First-principles data

1. iron indium sulfide (I-4), -1.5% biaxial strain in the (110) plane: vdW-DF2 density of states within about 0.2 eV of the Fermi level 0.517 states/eV per atom, spin polarisation near the Fermi level -99.98 %, largest spin moment on one atom 3.202 μB
2. Ga4AlP5 (R3m), +2.4% biaxial strain in the (0001) plane: GGA-PBEsol hole mass (harmonic mean over directions) 0.228 m_e, energy relative to the unstrained cell 13.11 meV/atom, mean in-plane stress, positive in tension 4.300 GPa
3. Al4CO4 (Cmc21), +1% uniaxial strain along [100]: SCAN onset of strong absorption (10 per μm) 5.623 eV, reflectance at 589 nm 8.427 %, refractive index at 589 nm 1.818, extinction coefficient at 589 nm 0.000, refractive index at 193 nm 2.268, extinction coefficient at 193 nm 0.407; vs observed: unstrained Al4CO4 (orthorhombic): refractive index 1.985 (at 589 nm, least principal value)
4. Pd7Pt (Cmmm), +1.5% uniaxial strain along [001]: EAM (force field) volume 14.7 Å³ per atom
5. Cd4AsSe2I (Ama2): revTPSS (remark: doubtful: it includes the strain energy of another functional's geometry) formation energy -0.37 eV per atom
6. W2S3Se (Cm), -1.2% biaxial strain in the (100) plane: r2SCAN+D3(BJ) hole mass (harmonic mean over directions) 0.749 m_e, energy relative to the unstrained cell 5.109 meV/atom, mean in-plane stress, positive in tension -3.638 GPa
7. SnAlFe (I4mm), on the lattice of FeAlGe: SevenNet-0 (machine-learned potential) shear modulus (Hill average) 54.74 GPa, Young's modulus (Hill average) 155.3 GPa, elastic constant C11 333.2 GPa, elastic constant C12 288.7 GPa, elastic constant C13 309.9 GPa, elastic constant C33 426.3 GPa
8. α-Al4SiC4, -3% biaxial strain in the (0001) plane, other dimensions held: MS2 theoretical smallest direct gap 2.005 eV; vs observed: unstrained Al4SiC4 (hexagonal wurtzite-type Al4SiC4, P63mc): smallest direct gap 3.2 eV (phase modulated spectroscopic ellipsometry)